First-principles data

Crystal, Space group, Case, Method, Remark, Electronic contribution to the dielectric constant, expt.
scheelite-type calcium tungstate, -, -, LDA, -, 4.08, "electronic permittivity = 3.65 (scheelite, in the basal plane)"
3C-gallium phosphide, -, based on the r²SCAN-rVV10 crystal structure, r2SCAN, -, 9.32, electronic permittivity = 9.11 (300 K)
alpha-germanium monosulfide, -, -, RPBE, it relaxed far from the starting structure, 5.04, electronic permittivity = 14.8 (along c)
orthorhombic samarium aluminate, -, -, revPBE, -, 4.34, -
trigonal Ba3MgTa2O9 (barium magnesium tantalate), P-3m1, -, BLYP, -, 4.43, -
clinopyroxene CaFeSi2O6, -, based on the r²SCAN + U crystal structure, HSE06, on the structure from r²SCAN+U, 3.00, -
PbO, P4/nmm, -, r2SCAN+D3, -, 5.93, -
KClO4, Pnma, on the r2SCAN+D4 structure, r2SCAN, -, 2.22, -
spinel cadmium chromite, Fd-3m, based on the r²SCAN + U crystal structure, r2SCAN+U with independent particles and HSE06's gap, -, 4.36, "electronic permittivity = 4.6 (cubic spinel, single crystal, infrared reflectivity fit)"
rhombohedral potassium iodate, -, -, r2SCAN0, -, 3.04, -
fersmite (calcium metaniobate), -, -, r2SCAN, -, 4.37, -
α-tellurium dioxide, -, -, HSE06, -, 4.55, "electronic permittivity = 5.38 (alpha, tetragonal paratellurite, single crystal, along c, 300 K, FT-IR reflectance)"
orthorhombic BaFeF4, Cmc21, -, PBE+U, -, 2.49, -
cubic indium phosphide, F-43m, based on the r²SCAN-rVV10 crystal structure, PBEsol, on the structure from r²SCAN+rVV10, 11.6, electronic permittivity = 9.61
kotoite-type magnesium orthoborate, -, -, r2SCAN+D3, -, 2.75, -
α-zinc molybdate, -, -, PBE+U, -, 3.61, -
B2 cesium iodide, -, -, LDA, -, 3.71, electronic permittivity = 3.07
CaGa2O4, Pna21, -, PBE+D3, -, 3.56, -
jacobsite (manganese ferrite), -, -, HSE06+D3, D3 may have made this false, 5.38, -
BaCuB2O5, C2, -, HSE06+D3, -, 2.97, -
trirutile magnesium tantalate, -, -, r2SCAN0, -, 4.16, -
tetragonal BaNd2ZnO5, I4/mcm, -, HSE06, -, 4.16, -
BN, F-43m, -, r2SCAN, -, 4.45, "electronic permittivity = 4.5 (cubic, 300 K)"
tetragonal ZrSiO4 (zirconium silicate), I41/amd, based on the r2SCAN crystal structure, r2SCAN with independent particles and HSE06's gap, -, 3.57, "electronic permittivity = 3.84 (zircon, above 10^12 Hz)"
spinel CoCr2O4, Fd-3m, -, HSEsol, -, 4.84, -
rhombohedral Li2MoO4 (lithium molybdate), R-3, -, BLYP, -, 2.79, -
spinel zinc gallate, -, -, r2SCANh, -, 3.67, "electronic permittivity = 3.78 (single crystal, infrared ellipsometry)"
monoclinic Sr2YTaO6 (strontium yttrium tantalate), P21/c, -, HSE06, -, 3.84, -
kyawthuite (bismuth antimonate), -, -, PBEsol, -, 5.63, -
orthorhombic holmium orthoferrite, -, -, PBEsol+U, "on the crystal relaxed again in that, with a U of 3.5 eV on Fe", 6.40, -
rock-salt lithium fluoride, -, based on the r2SCAN crystal structure, r2SCAN with independent particles and r2SCAN's gap, -, 1.98, electronic permittivity = 1.9 (cubic)
orthorhombic PrScO3 (praseodymium scandate), Pnma, -, revPBE+D3, -, 4.91, -